PtCo₃Ge₂ (platinum cobalt germanide) in No. 99 / PBEsol / net spin moment 0.4 μB per atom
Sr4CoCuAg2N2 in I4/mmm / PBEsol / net spin moment 0.1 μB per atom
Ti-Co-Al compound TiCo₂Al₂ in No. 139, under 4 GPa / r2SCAN-L / net spin moment 0.5 μB per atom
Mn-Fe-Al compound MnFe₂Al in No. 225 / HSE06 (remark: not the ground state) / net spin moment 2.5 μB per atom [expt.: saturation moment per atom 0.33 μB (spontaneous magnetisation)]
Mg3MnFe2Pt6 in Cmmm / BEEF-vdW (remark: not the ground state) / net spin moment 0.9 μB per atom
Mn-Fe-Ni-Ga compound MnFeNiGa in No. 216 / SCAN / net spin moment 1.0 μB per atom [expt.: saturation moment per atom 0.8625 μB (5 K, SQUID magnetometry)]
hexagonal Mn₃Ge, -1.5% axial strain in the [0001] direction / OFR2 / net spin moment 2.4 μB per atom [expt.: unstrained Mn3Ge (D0_22, I4/mmm): saturation moment per atom 0.23 μB (298 K, composition Mn3.4Ge)]
Heusler TiCo₂Ge, biaxial ε∥ = +2%, (110) plane / r²SCAN / net spin moment 0.5 μB per atom [expt.: unstrained TiCo2Ge (L2_1 Heusler, Fm-3m): saturation moment per atom 0.485 μB (5 K, SQUID magnetometry)]
SrMn₂Sb₂ (strontium manganese antimonide) in No. 164, biaxial ε∥ = +2%, (0001) plane / PBEsol (remark: not the ground state) / net spin moment 1.4 μB per atom
Ni₂NbPO₇ in No. 8 / HSE06 (remark: not the ground state) / net spin moment 0.4 μB per atom
Co2ZnSn in Fm-3m, +2.4% biaxial strain in the (110) plane / optB88-vdW / net spin moment 0.1 μB per atom
LiFeF₄ (lithium iron fluoride) in No. 65, +1.6% [100] uniaxial strain, lateral dimensions fixed / r2SCANh / net spin moment 0.0 μB per atom